First-principles data

LiAgNb2O6 (R-3) was studied in DFT-HSE06, where its calculated lowest direct bandgap equals 4.25 eV.
Within DFT-r2SCAN, K2Na3(CN2)2(N3) (P1) is found to have a calculated lowest direct bandgap of 3.61 eV.
Within DFT-HSE06, Li2VO2N (Cmc21) is found to have a calculated lowest direct bandgap of 4.04 eV.
Within DFT-HSE06, CsVTeO6 (C2) is found to have a calculated lowest direct bandgap of 2.75 eV and a theoretical density of 5.32 g/cm³.
Within HSE06+D3, HgIF (I212121) is found to have a calculated lowest direct bandgap of 2.75 eV and a theoretical density of 6.52 g/cm³.
Cs2ZnOs(CN)6 (Fm-3m) was studied in DFT-HSE06, where its calculated lowest direct bandgap equals 5.73 eV.
SrS3 (P4bm) was studied in DFT-r2SCAN, where its calculated lowest direct bandgap equals 1.74 eV.
Within DFT-HSE06, CsSnCl3 (R3c) is found to have a calculated lowest direct bandgap of 3.47 eV. In experiments on CsSnCl3 (cubic perovskite, Pm-3m), the band gap is 2.83 eV (powder, 300 K, UV-visible diffuse reflectance).
Within DFT-HSE06, K3Cl2F5 (P-3m1) is found to have a calculated lowest direct bandgap of 5.22 eV, a theoretical density of 2.11 g/cm³ and an energy relative to competing phases of 15 meV per atom.
Within DFT-HSE06, LiRaF3 (Pm-3m) is found to have a calculated lowest direct bandgap of 9.09 eV, a theoretical density of 7.05 g/cm³ and an energy relative to competing phases of 11 meV per atom.
BaPtBr4 (I4/mcm) was studied in DFT-HSE06, where its calculated lowest direct bandgap equals 2.42 eV.
LaAgTi2O6 (R3) was studied in DFT-r2SCAN, where its calculated lowest direct bandgap equals 2.06 eV.
Ca2BCF3 (Pcca) was studied in DFT-HSE06, where its calculated lowest direct bandgap equals 1.75 eV.
Within DFT-HSE06, GaN is found to have a calculated lowest direct bandgap of 3.21 eV, a theoretical density of 6.11 g/cm³ and an energy relative to competing phases of -554 meV per atom. In experiments on it, the band gap is 3.4 eV (wurtzite, at Γ) and the density is 6.1 g/cm³ (hexagonal, 293 K).
Pb2BrCl3 (P21/m) was studied in r2SCAN+rVV10, where its calculated lowest direct bandgap equals 4.00 eV.
CaSnP2S6 (P21) was studied in DFT-HSE06, where its calculated lowest direct bandgap equals 2.95 eV and its calculated fundamental gap including spin–orbit effects equals 2.83 eV.
Al5AsO9 (Cmc21) was studied in DFT-HSE06, where its calculated lowest direct bandgap equals 6.07 eV.
Within DFT-HSE06, Na2Zn(N3)4 (C2/m) is found to have a calculated lowest direct bandgap of 4.04 eV.
Within DFT-HSE06, KLiHfS3 (Cmcm) is found to have a calculated lowest direct bandgap of 2.64 eV.
Pb2(CO3)Br2 (P4/mbm) was studied in DFT-HSE06, where its calculated lowest direct bandgap equals 3.72 eV.
KCaBi (P4/nmm) was studied in DFT-HSE06, where its calculated lowest direct bandgap equals 1.64 eV.
RbInO2 (R-3m) was studied in DFT-HSE06, where its calculated lowest direct bandgap equals 3.82 eV, its theoretical density equals 6.23 g/cm³ and its energy relative to competing phases equals -27 meV per atom.
Within DFT-HSE06, RbTeO2F (Cm) is found to have a calculated lowest direct bandgap of 3.79 eV.
Within DFT-HSE06, rock-salt NaH is found to have a calculated lowest direct bandgap of 5.84 eV.